Computed values

rev-vdW-DF2 predicts that HfTa2ZrSi4 (Pmm2) (+1% biaxial strain in the (001) plane) has a density of electronic states g(E) within roughly 0.2 eV on either side of the Fermi level of 0.474 states/eV per atom.

PBE+D3(BJ) predicts that trigonal TiSnSe4 (P-3m1, no. 164) (+1% biaxial strain in the (0001) plane) has an a-axis lattice constant of 3.717 Å, a lattice constant c of 11.72 Å, a density ρ of 5.713 g/cm^3, a mean nearest-neighbour distance of 2.644 Å, a shortest Sn–neighbor distance in the first coordination shell of 2.695 Å and a longest center-to-vertex distance in the Sn coordination polyhedron of 2.695 Å.

GGA-PBE gives tetragonal MgZnSe2 (P4/mmm, no. 123) a V/N of 20.2 A^3/atom.

PET-MAD-S 1.6 (machine-learned potential) gives AuCu3-type ThSn3 (Pm-3m) a V/N of 26.1 A^3/atom. Measurements on ThSn3 (Pm-3m) find a volume of 26.31 Å³/atom (diffraction).

CHGNet 0.3.0+D3(BJ) (machine-learned potential) gives orthorhombic CrO3 (Ama2, no. 40) a V/N of 13.6 A^3/atom. As measured, CrO3 (Ama2) has a volume of 14.71 Å³/atom (diffraction).

r2SCAN+SOC gives hexagonal Na2MgHg (P63/mmc, no. 194) a V/N of 26.0 A^3/atom.

CHGNet 0.3.0 (machine-learned potential) gives cubic Ag (Fm-3m, no. 225) a Hill shear modulus of 16.84 GPa, a polycrystalline Young's modulus (Hill) of 46.96 GPa, a single-crystal elastic constant C11 of 87.55 GPa, a single-crystal elastic constant C12 of 66.96 GPa, a single-crystal elastic constant C44 of 23.43 GPa and a Poisson's ratio (Hill) of 0.394. Experimentally, it has a shear modulus of 28 GPa (single crystal), a Young's modulus of 76 GPa (fcc, annealed), a C11 of 123 GPa, a C12 of 94 GPa (single crystal, 300 K), a C44 of 45.5 GPa (single crystal, 298 K) and a Poisson's ratio of 0.36 (polycrystalline average).

GGA-PBE predicts that stishovite (SiO2) (P42/mnm, no. 136) has a V/N of 8.0 A^3/atom. When it is measured, the volume is 7.75 Å³/atom (diffraction).

GGA-PBE predicts that rhombohedral YZnGaO4 (R3m, no. 160) (-1.6% biaxial strain in the (10-10) plane) (remark: doubtful) has a hole effective mass (harmonic mean over directions) of 1.623 m_0.

LAK predicts that trigonal HfZr2CN2 (P3m1, no. 156) has a density of electronic states g(E) within roughly 0.2 eV on either side of the Fermi level of 0.280 states/eV per atom.

WC predicts that tetragonal Mg (I4/mmm, no. 139) has a density of electronic states g(E) within roughly 0.2 eV on either side of the Fermi level of 0.431 states/eV per atom, a single-crystal elastic constant C11 of 27.66 GPa, a single-crystal elastic constant C12 of 40.73 GPa, a single-crystal elastic constant C13 of 34.77 GPa, a single-crystal elastic constant C33 of 51.56 GPa and a single-crystal elastic constant C44 of 35.17 GPa.

r²SCAN predicts that tetragonal La2NiSiS6 (P4/mmm, no. 123) (at 10 GPa) has a calculated bandgap of 0.00 eV.

LAK predicts that hexagonal Ga3PAs2 (P63mc, no. 186) (+1.6% biaxial strain in the (10-10) plane) has a calculated bandgap of 1.39 eV.

GGA-PBE predicts that cubic BaCl2 (Fm-3m, no. 225) (-0.75% uniaxial strain along [001]) has a V/N of 33.3 A^3/atom. As measured, unstrained BaCl2 (Fm-3m) has a volume of 32.95 Å³/atom (diffraction).

PET-OMat-S (machine-learned potential) predicts that tetragonal Ba3SnTi2O9 (P4/mmm, no. 123) has a V/N of 13.7 A^3/atom.

r²SCAN predicts that trigonal HfTaZrN3 (P3m1, no. 156) (remark: doubtful: it includes the strain energy of another functional's geometry) has an enthalpy of formation of -1.66 eV/atom.

DFT-LDA predicts that a sheet of WTe2 has an in-plane ⟨Y_2D⟩ of 99.05 N/m.

GGA-PBEsol gives tetragonal Y2Se2Te (I-4m2, no. 119) a calculated minimum direct energy gap of 0.628 eV.

r²SCAN gives GeSi3C3Sn (Cm) (+1.5% biaxial strain in the (001) plane) a V/N of 14.4 A^3/atom.

GGA-PBEsol gives NaCl-type YSe (-1.2% biaxial strain in the (001) plane) a softest optical mode frequency at q = 0 (negative if unstable) of 208.1 cm^-1.

r²SCAN predicts that ScAl3N4 (Cm) (on the lattice of GaAl3N4) (remark: doubtful) has a hole effective mass (harmonic mean over directions) of 4.019 m_0.

GGA-PBEsol gives cubic AgAu3 (Pm-3m, no. 221) (on the lattice of CuAu3) a mean nearest-neighbour distance of 2.810 Å and an average nearest-neighbor distance at the 12-coordinate Ag site of 2.810 Å.

DFT-LDA gives Sn (P4/nmm) (-2% uniaxial strain along [001]) a V/N of 26.7 A^3/atom. Experimentally, unstrained Sn (I41/amd) has a volume of 27.05 Å³/atom (diffraction).

GGA-PBEsol predicts that trigonal CdZnSSe (P3m1, no. 156) (-1% biaxial strain in the (0001) plane) has a strain-induced change in total energy of 1.508 meV atom⁻¹ and an average in-plane stress (tensile positive) of -1.025 GPa.

PBEsol+D3(BJ) gives kyawthuite (BiSbO4) (C2/c) (+2.4% shear strain between [010] and [001]) (remark: doubtful) a hole effective mass (harmonic mean over directions) of 2.019 m_0.

GGA-PBEsol predicts that monoclinic Pd2CoNiO4 (P2/m, no. 10) (-4.5% uniaxial strain along [001]) has a density of electronic states g(E) within roughly 0.2 eV on either side of the Fermi level of 0.512 states/eV per atom, a spin polarization ratio near the Fermi energy of 55.01 %, a largest on-site spin moment of 0.635 Bohr magnetons and a uniaxial tensile stress (negative in compression) of -13.97 GPa.

GGA-PBEsol predicts that a sheet of GeSe has an ionisation energy of 4.27 eV.

BLYP gives trigonal GaAl2 (P-3m1, no. 164) a density of electronic states g(E) within roughly 0.2 eV on either side of the Fermi level of 0.405 states/eV per atom and a Fermi-surface average of v_F of 13.21 10⁵ m/s.

TPSS gives Hf3Zr3N4O6 (Cm) (+1.5% shear strain between [001] and [100]) a calculated bandgap of 2.81 eV.

GGA-PBEsol predicts that tetragonal LiCuZr4Sb6 (I-42m, no. 121) (-1% uniaxial strain along [110]) (remark: doubtful) has a strain-induced change in total energy of 0.361 meV atom⁻¹.

WC predicts that monoclinic YScInN3 (C2/m, no. 12) (C2/m order with 57% unlike pairs) has a calculated bandgap of 1.11 eV.

PBEsol+SOC predicts that cubic Ag2O has a softest optical mode frequency at q = 0 (negative if unstable) of 42.81 cm^-1.